Simulation summary

Crystal, Symmetry, Method, Result, measured
Rh2LaAs2, P4/nmm, r²SCAN, lattice constant a 4.326 Å; lattice constant c 9.936 Å; density 8.834 g/cm³; mean distance to the nearest neighbour 2.636 Å; shortest distance from As to its first shell of neighbours 2.454 Å; longest distance from As to its first shell of neighbours 2.551 Å, "a = 4.313, c = 9.879 Å (tetragonal CaBe2Ge2-type, powder XRD)"
V4CN3, Pmmm, MACE-MPA-0 (machine-learned potential), volume 8.7 Å³/atom, -